Computed values

[DFT (PBE)] AlBiFe2O6 (space group R3): calculated direct gap Eg,dir = 0.658 eV
[HSE06@PBE] monoclinic ordered ZnS0.25Se0.25Te0.5 (space group #6): calculated direct gap Eg,dir = 1.242 eV
[HSEsol] orthorhombic AlBN2 (space group #59), pressurized to 6 GPa: calculated direct gap Eg,dir = 5.064 eV
[hybrid DFT (HSE06)] monoclinic ordered GeS0.5Te0.5 (space group #6), (001)-plane biaxial strain: +0.8% (remark: doubtful): calculated direct gap Eg,dir = 0.509 eV
[DFT-LDA] monoclinic PbPTe3 (space group #14): calculated direct gap Eg,dir = 0.597 eV
[DFT (r2SCAN)] rhombohedral Li8ZrO6 (space group #148), applied [11-20]–[1-100] shear of +5.4%: calculated direct gap Eg,dir = 5.700 eV
[DFT-LDA] monoclinic zinc metastannate (space group #12), applied [100]–[010] shear of +2.25%: calculated direct gap Eg,dir = 0.437 eV; vs lab value: unstrained ZnSnO3 (R-3): band gap = 3.7 eV (powder, optical absorption)
[HSE06@PBE] 2H-molybdenum ditelluride (space group #194), (0001)-plane biaxial strain: +3%: calculated direct gap Eg,dir = 1.286 eV; vs lab value: unstrained MoTe2 (P63/mmc): smallest direct gap = 1.03 eV (room-temperature photoluminescence)